r²SCAN predicts that the (100) facet of BaIn4 (space group I4/mmm, #139) (film thickness 4.9 Å) has a work function of 3.79 eV. DFT-LDA predicts that the (11-20) facet of Au2Ba (space group P6/mmm, #191) (film thickness 4.8 Å) has a work function of 4.32 eV. AM05 gives the (0001) surface of corundum-type Ti2O3 (space group R-3c) (4.7 Å film) a work function of 3.17 eV. Measurements on Ti2O3 (R-3c) find a work function of 3.9 eV (single crystal, (10-12) face, UHV cleaved). GGA-PBE predicts that the (100) surface of IrCoGeSi (space group P21) (9.3 Å film) has a work function of 4.56 eV. GGA-PBEsol gives the (001) facet of tantalum disilicide (TaSi2) (space group Fddd, #70) (film thickness 10.8 Å) a work function of 4.52 eV. Experimentally, TaSi2 (P6222) has a work function of 4.71 eV (298 K). r²SCAN+SOC gives the (001) surface of rock-salt HfC (space group Fm-3m) (7.0 Å film) a work function of 3.82 eV. Measurements on HfC (Fm-3m) find a work function of 4.63 eV. GGA-PBEsol gives a (10-10) surface slab of ruthenium (Ru) (≈12 Å thick, Ru → Cu substitution at the outermost Ru sites) a work function of 5.10 eV. GGA-PBEsol gives the (001) surface of PtCu2 (space group P21/m) (12.8 Å film) a work function of 5.30 eV. GGA-PBE predicts that the (001) facet of FeB-type titanium monosilicide (film thickness 9.9 Å) has a work function of 3.99 eV. rSCAN gives the (010) surface of Sn2GeSi (space group Cm) (8.3 Å film) a work function of 4.48 eV. GGA-PBEsol predicts that the (11-20) facet of CHfMo (space group P3m1, #156) (film thickness 7.8 Å) has a work function of 3.48 eV. GGA-PBEsol predicts that the (11-20) surface of CrNbC2 (space group P-6m2) (8.7 Å film) (remark: doubtful) has a work function of 3.92 eV. DFT-LDA gives a 2D sheet of ordered Sn0.5Ge0.5Se2 (space group P2/m, #10) (2 ML) (remark: doubtful) a work function of 5.96 eV. DFT-LDA predicts that the (110) facet of selenium (Se) (space group Pbam, #55) (film thickness 10.9 Å) has a work function of 5.13 eV. In the lab, Se (gray, P3121) shows a work function of 5.9 eV (listed as electronic, not thermal, work function). GGA-PBE gives a 2D sheet of HfPt3S3SeTe4 a work function of 4.43 eV. GGA-PBEsol predicts that a (110) surface slab of PdSn4 (≈8 Å thick, Sn → Ge substitution at the outermost Sn sites) has a work function of 4.41 eV. GGA-PBEsol predicts that the (110) facet of L10 CuNi (film thickness 15.7 Å) has a work function of 5.02 eV. GGA-PBE gives a neutral Te-site vacancy (next to 1 S) in a sheet of ordered HfTe1.5S1.5 (periodic cell with 32 atoms) (remark: doubtful) a work function of 5.02 eV. GGA-PBE gives the (001) facet of copper (Cu) (space group Fm-3m, #225) (film thickness 21.7 Å) a work function of 4.47 eV. As measured, it has a work function of 4.59 eV (fcc, single crystal, (001) face). GGA-PBEsol predicts that the (001) facet of AgCaZn (space group C2/m, #12) (film thickness 5.3 Å) has a work function of 2.84 eV. r²SCAN predicts that the (100) facet of MoTi (space group Cmmm, #65) (film thickness 11.1 Å) has a work function of 3.65 eV. GGA-PBE predicts that a (111) surface slab of lanthanum dihydride (LaH2) (≈10 Å thick, H → Br substitution at the outermost H sites) has a work function of 4.31 eV. r²SCAN predicts that the (110) facet of AgCu2Pt (space group Pmm2, #25) (film thickness 6.6 Å) (remark: doubtful) has a work function of 4.84 eV. r²SCAN predicts that the (111) facet of Au3Cu (space group Pm-3m, #221) (film thickness 4.6 Å) has a work function of 5.32 eV.